Computed values

Compound  Symmetry  Functional  Remark  Result  experimental value
CsNdTe2  R-3m, No. 166  HSE06 hybrid DFT  4f levels left out  theoretical smallest direct gap 2.63 eV; bandgap calculated with spin–orbit coupling (SOC) 1.59 eV  -
Li2Al2SeS3  C2  HSE06 hybrid DFT  -  theoretical smallest direct gap 4.36 eV; bandgap calculated with spin–orbit coupling (SOC) 4.33 eV  -
HfB2O5  P21/c, No. 14  DFT (PBEsol)  -  theoretical smallest direct gap 4.57 eV; bandgap calculated with spin–orbit coupling (SOC) 4.42 eV  -
magnesite (MgCO3)  -  HSE06 hybrid DFT  -  theoretical smallest direct gap 7.67 eV  -
NaBaAgSiO4  P-42c, No. 112  HSE06 hybrid DFT  -  theoretical smallest direct gap 3.14 eV; bandgap calculated with spin–orbit coupling (SOC) 3.13 eV  -
BeHgGe2As4  I-4, No. 82  HSE06 hybrid DFT  -  theoretical smallest direct gap 0.89 eV  -
Cr2Ti2O7  P-1, No. 2  r²SCAN+U  -  theoretical smallest direct gap 2.34 eV  -
Cu2SiSe3  Imm2, No. 44  HSE06 hybrid DFT  -  theoretical smallest direct gap 0.57 eV; bandgap calculated with spin–orbit coupling (SOC) 0.50 eV  -
CaSO3  P21/c, No. 14  HSE06 hybrid DFT  -  theoretical smallest direct gap 4.63 eV  -
LaW2AsO9  C2/c, No. 15  HSE06 hybrid DFT  -  theoretical smallest direct gap 5.12 eV; bandgap calculated with spin–orbit coupling (SOC) 5.06 eV  -
Ba2BiInS5  Cmc21, No. 36  HSE06 hybrid DFT  -  theoretical smallest direct gap 2.76 eV; bandgap calculated with spin–orbit coupling (SOC) 2.10 eV  optical gap = 1.55 eV (powder, 298 K, diffuse reflectance)
Nd2Zr2O7  Fd-3m  HSE06 hybrid DFT  4f levels left out  theoretical smallest direct gap 5.17 eV  -
Rb2CdSnS4  C2/c  HSE06 hybrid DFT  -  theoretical smallest direct gap 2.56 eV; bandgap calculated with spin–orbit coupling (SOC) 2.56 eV  -
ZnO  P63/m, No. 176  HSE06 hybrid DFT  -  theoretical smallest direct gap 2.72 eV; ρ_calc 4.70 g/cm3; formation energy with respect to competing phases 75 meV/atom  ZnO (P63mc): band gap = 3.3 eV (298 K); ZnO (hexagonal, P63mc): density = 5.66 g/cm³
CuAl2O3(OH)  P21/m  HSE06 hybrid DFT  -  theoretical smallest direct gap 4.16 eV  -
NiZr2N2Se2  R-3m, No. 166  r2SCAN meta-GGA  -  theoretical smallest direct gap 1.34 eV  -
Sr2OSe  Pmmn, No. 59  HSE06 hybrid DFT  -  theoretical smallest direct gap 3.21 eV; bandgap calculated with spin–orbit coupling (SOC) 3.16 eV  -
GdMgAlO4  Pmc21, No. 26  HSE06 hybrid DFT  -  theoretical smallest direct gap 4.52 eV  -
Ag2CdGeSe4  I-4, No. 82  HSE06 hybrid DFT  -  theoretical smallest direct gap 1.16 eV; bandgap calculated with spin–orbit coupling (SOC) 1.08 eV  -
Gd3AlO6  Cmc21  HSE06 hybrid DFT  -  theoretical smallest direct gap 5.93 eV  -
Mg3SbN  Pm-3m, No. 221  r²SCANh  -  theoretical smallest direct gap 1.77 eV; bandgap calculated with spin–orbit coupling (SOC) 1.53 eV; ρ_calc 4.25 g/cm3; formation energy with respect to competing phases -39 meV/atom  Mg3SbN (Pm-3m): smallest direct gap = 1.3 eV (film, 295 K, optical absorption onset)
Ba3TiO5  I4/mcm, No. 140  HSE06 hybrid DFT  -  theoretical smallest direct gap 4.17 eV; bandgap calculated with spin–orbit coupling (SOC) 4.15 eV  -
cubic BaF2  Fm-3m, No. 225  HSE06 hybrid DFT  -  theoretical smallest direct gap 8.87 eV  smallest direct gap = 11.0 eV (far-UV reflectance)
Cd2TeS  Pna21, No. 33  HSE06 hybrid DFT  -  theoretical smallest direct gap 1.78 eV; bandgap calculated with spin–orbit coupling (SOC) 1.61 eV  -
Cu2Si2O5  P2/c  HSE06 hybrid DFT  -  theoretical smallest direct gap 4.02 eV; ρ_calc 2.95 g/cm3; formation energy with respect to competing phases 36 meV/atom  -
ThPa3V5Si3O28  P1, No. 1  HSE06 hybrid DFT  -  theoretical smallest direct gap 4.17 eV  -
La5Zn3P3O5Br2  P4/nmm, No. 129  r2SCAN meta-GGA  -  theoretical smallest direct gap 0.91 eV  -
Li7Sr8Mg3Ga8Al14N31  P1  r2SCAN meta-GGA  -  theoretical smallest direct gap 2.63 eV  -
Pb2YSbO6  P2/c, No. 13  r2SCAN meta-GGA  -  theoretical smallest direct gap 3.24 eV  -
Sc2Th3N6  C2/m, No. 12  HSE06 hybrid DFT  -  theoretical smallest direct gap 2.19 eV; bandgap calculated with spin–orbit coupling (SOC) 1.97 eV  -
BaHfSe3  Pnma, No. 62  r²SCAN+rVV10  -  theoretical smallest direct gap 1.20 eV  -
RbNa2Sc2InO6  P63/mmc  HSE06 hybrid DFT  -  theoretical smallest direct gap 4.25 eV; bandgap calculated with spin–orbit coupling (SOC) 4.23 eV; ρ_calc 4.64 g/cm3; formation energy with respect to competing phases 17 meV/atom  -